First-principles data

Li2MgCoN2 (space group R3m) | SevenNet-l3i5 (machine-learned potential) (remark: not the ground state) | V/N: 9.7 A^3/atom
VMnB6 (space group No. 8) | MACE-MPA-0 (machine-learned potential) | K0: 258 GPa
GeAl2O4 (space group No. 40), neutral germanium self-interstitial (Ge_i), 42-atom supercell | DFT-r2SCAN | calculated maximum bandgap in the neighbourhood of the Fermi energy: 1.841 eV | calculated HOMO-LUMO gap: 1.841 eV
double perovskite WFeLaNaO6, calcium on the lanthanum site (CaLa), 1 of 4 replaced | DFT-r2SCAN | a: 5.506 Å | length of lattice vector b: 5.519 Å | c lattice constant: 7.822 Å | doped-site bond distance d_avg, averaged over the 8 nearest neighbours: 2.527 Å | atomic volume change ΔΩ/Ω0: -1.660 %
Al2Ga2NP3(010) (space group No. 8), 3.7 Å thick | TASK | ionization potential (IP): 6.20 eV
Pt4La3Ge2Si2 (space group No. 71) | DFT-PBEsol | V/N: 20.1 A^3/atom
Ni6Nb2Ta5(10-11) (space group No. 166), 12.5 Å thick | HISS | calculated electronic band gap: 0.00 eV
NbAsO5 (space group No. 85) | DFT-r2SCAN | V/N: 12.6 A^3/atom
hydrophilite (CaCl2) | DFT-PBEsol | length of lattice vector b: 6.385 Å | c lattice constant: 4.132 Å [experimental value: a = 6.261, b = 6.429, c = 4.167 Å (298 K, X-ray powder diffraction, on the paper's own axes)]
PbPdF6 (space group No. 166) | HSE12s | calculated smallest direct gap: 4.391 eV
MnNa2TeO6 (space group No. 146), fluorine on the oxygen site (FO) (3-fold site), 1 of 24 replaced | r²SCAN+rVV10 (remark: doubtful: it includes the strain energy of another functional's geometry) | substitutional energy: -0.83 eV
LaPtAuAl2 (space group P4/nmm), (100) surface, 4.4 Å film | DFT-r2SCAN | calculated electronic band gap: 0.00 eV